First-principles data

Q: What does DFT (r2SCAN) give for HfZr₅C₃N₃ (#8) (-3.6% biaxial strain in the (001) plane)?
A: The distance from C to its farthest first-shell neighbor is 2.388 Å and the relative change in the (001) interplanar spacing is 2.595 %.

Q: What does hybrid DFT (HSE06) give for PZO (PbZrO₃) (#87) (at 5 GPa)?
A: The calculated smallest valence-to-conduction band gap at the same k-point is 2.949 eV.

Task: estimate the HSE06+D3(BJ) result for nickel gallium sulfide (NiGa₂S₄) (#12) (-4.5% biaxial strain in the (001) plane, other dimensions held).
Answer: highest spin moment of any atom 1.420 μB

Q: What does DFT (r2SCAN) give for Ti2TaAl3 (Cmmm) (-3.6% uniaxial strain along [100])?
A: The spectral reflectance at 589 nm is 50.21 %, the refractive index at a wavelength of 589 nm is 2.977, the imaginary part of the refractive index at 589 nm is 2.846, the refractive index at a wavelength of 193 nm is 2.134 and the imaginary part of the refractive index at 193 nm is 2.462.

Task: estimate the DFT (PBEsol) result for In2O6BrCl (R3m).
Answer: bulk modulus B 17 GPa

Task: estimate the hybrid DFT (HSE06) result for BiAs₃Se₆ (#11) (-0.75% biaxial strain in the (001) plane).
Answer: calculated smallest valence-to-conduction band gap at the same k-point 1.298 eV

Task: estimate the vdW-DF result for rutile vanadium dioxide (#136).
Answer: calculated bandgap 0.00 eV
Experimentally, VO2 (P21/c) has a band gap of 0.7 eV (300 K).

Task: estimate the hybrid DFT (HSE06) result for WPd₄ (#87) (remark: doubtful: it includes the strain energy of another functional's geometry).
Answer: formation energy from the elements -0.14 eV atom⁻¹

Task: estimate the HSE06+D3(BJ) result for Se₃Te₂ (#9) (+3.6% biaxial strain in the (001) plane).
Answer: calculated smallest valence-to-conduction band gap at the same k-point 1.799 eV
In experiments on Te0.4Se0.6 (alloy, P3121), the band gap is 1.25 eV (film, transmittance and reflectance).

Q: What does DFT (r2SCAN) give for delta-vanadium oxyphosphate?
A: The cell length a is 9.093 Å, the lattice constant c is 8.649 Å, the density ρ is 3.008 g cm⁻³, the mean nearest-neighbor separation is 1.539 Å, the smallest first-neighbour distance of vanadium is 1.561 Å and the distance from V to its farthest first-shell neighbor is 1.561 Å.
Measurements on it find a = 9.055, c = 8.608 Å (powder X-ray diffraction).

Task: estimate the hybrid DFT (HSE06) result for GaBPAs (#160) (+2.4% biaxial strain in the (0001) plane, other dimensions held).
Answer: calculated smallest valence-to-conduction band gap at the same k-point 1.716 eV, energy difference ΔE with respect to the unstrained lattice 14.82 meV/atom and half-trace of the in-plane stress tensor (compression negative) 5.632 GPa

Q: What does PET-MAD-S 1.6 (machine-learned potential) give for Pt₆GaSn (#225) (at 3 GPa)?
A: The volume is 15.4 Å^3/atom.

Task: estimate the MACE-MPA-0 (machine-learned potential) result for Y₄CuSeS₂ (#10).
Answer: volume 22.6 Å^3/atom

Task: estimate the DFT (PBEsol) result for Sr2AgAuBi2 (P-4m2) (-2% uniaxial strain along [100]).
Answer: volume 29.2 Å^3/atom

Q: What does hybrid DFT (HSE06) give for PdPtZnTe₆ (#149) (on the lattice of PdPtNiTe6)?
A: The D(E) averaged from about 0.2 eV below to about 0.2 eV above EF is 0.370 states/eV per atom.

Task: estimate the hybrid DFT (HSE06) result for MnZnGa4O8 (F-43m) (-2% biaxial strain in the (111) plane).
Answer: net spin moment 0.36 Bohr magnetons per atom

Q: What does MN12-SX give for InAl₃P₂SbAs (#8) (-1% biaxial strain in the (100) plane)?
A: The calculated smallest valence-to-conduction band gap at the same k-point is 1.464 eV.

Q: What does DFT (PBEsol) give for Mg6Cd2Zn4Te3Se9 (Pm)?
A: The formation energy from the elements is -0.79 eV atom⁻¹.

Q: What does SevenNet-l3i5 (machine-learned potential) give for Fe4N3 (I4/mmm) (remark: without LO-TO splitting)?
A: The highest optical phonon frequency at Γ is 601 cm^-1.

Task: estimate the DFT (r2SCAN) result for Na₂PbGe₂Te₄ (#12).
Answer: hole conductivity effective mass (directional harmonic mean) 0.203 m_0

Task: estimate the HSEsol result for MgC2 (P42/mnm).
Answer: calculated bandgap 3.61 eV

Task: estimate the DFT (PBEsol) result for ScHfIrCo (#216) (+1% biaxial strain in the (110) plane).
Answer: density ρ 12.27 g cm⁻³, mean nearest-neighbor separation 2.733 Å, smallest first-neighbour distance of cobalt 2.732 Å, distance from Co to its farthest first-shell neighbor 2.774 Å and relative change in the (110) interplanar spacing -0.990 %

Q: What does rVV10 give for Sc₂CF₂ (#164)?
A: The volume is 12.6 Å^3/atom.

Task: estimate the r2SCAN+D3(BJ) result for PtV₂S₆ (#12) (at 6 GPa).
Answer: distance from V to its farthest first-shell neighbor 2.442 Å and dilatation ΔV/V -9.111 %